According to r2SCAN, hexagonal Sc6ZnTe2 (scandium zinc telluride) in P-62m has a lattice constant a of 7.764 Å and a lattice constant c of 3.844 Å.
At the rVV10 level, a nanosheet of monoclinic TiHf2S2Se4 in C2/m (thickness 1 layer) shows an ionization potential of 5.7 eV.
At the vdW-DF3-opt2 level, rhombohedral V-Mo compound VMo4 in R-3m shows a density of states within about 0.2 eV of the Fermi level of 0.538 states/eV per atom.
At the r2SCAN level, Pt substituting for Ni in NiIn2Te4 in I-4 (1 in 5) (remark: doubtful: the cells may be in different spin or electronic states, so their differences needn't come from the stated change) shows a substitution energy of 0.0 eV.
At the HSE06 level, tetragonal Ir-Mg-Zn-Al compound Ir4MgZnAl2 in I4/mmm (remark: doubtful: it includes the strain energy of another functional's geometry) shows a formation energy of -0.8 eV/atom.
According to PBEsol+DMFT, the (11-20) facet of trigonal CsYMnBr6 (cesium yttrium manganese bromide) in P312 (slab thickness = 3.5 Å) has a theoretical band gap of 4.0 eV.
According to rSCAN, the (110) facet of tetragonal Hg2SeTe in I-42d (slab thickness = 9.0 Å) has an ionization potential of 5.4 eV.
At the r2SCAN level, a neutral palladium interstitial in tetragonal Pd-Au compound PdAu6 in P4/mmm (28-atom supercell) shows a density of states within about 0.4 eV of the Fermi level of 0.292 states/eV per atom.
According to PBEsol, the (110) facet of tetragonal SnTe3 (tin telluride) in P4/mmm (slab thickness = 12.6 Å) has a surface energy of 0.2 J/m2.
According to r2SCAN, hafnium on the niobium site in tetragonal Nb-Mo compound Nb4Mo5 in I4/mmm (1/12 substitution) has a substitution energy of 0.3 eV.
At the r2SCAN+SOC level, the (11-20) surface of Ba2MgAu in R3m (14.2 Å film) shows a density of states within about 0.2 eV of the Fermi level of 0.895 states/eV per atom.
At the r2SCAN level, yttrium on the lanthanum site (next to 4 Fe and 10 Sn) in monoclinic La-Fe-Sn compound La3Fe2Sn7 in P2/m (1/6 substitution) (remark: doubtful) shows a net spin moment of the cell of 7.561 μB and a largest spin moment on one atom of 2.082 μB.
At the HSE12 level, tetragonal HoTiGe (holmium titanium germanide) in P4/nmm shows a density of states within about 0.2 eV of the Fermi level of 0.277 states/eV per atom, a spin polarisation near the Fermi level of 37.57 % and a largest spin moment on one atom of 4.081 μB. When it is measured, the ordered moment is 10 μB (for Ho, at 2 K, by neutron diffraction, on a powder).
According to r2SCAN, the (010) facet of monoclinic BaAuBiSe3 (barium gold bismuth selenide) in P2_1/m (slab thickness = 8.5 Å) (remark: doubtful: the cells may differ in a second way, such as a distortion that only some of them made, so their differences needn't come from the stated change) has an electron affinity of 4.3 eV.
At the PBEsol level, hexagonal Yb-Ni-Al compound YbNiAl in P-62m shows a volume of 17 Å³/atom.
At the r2SCAN level, the (001) facet of tetragonal Li2O (lithium oxide) in P4_2/mnm (slab thickness = 13.8 Å) shows a theoretical smallest direct gap of 3.710 eV.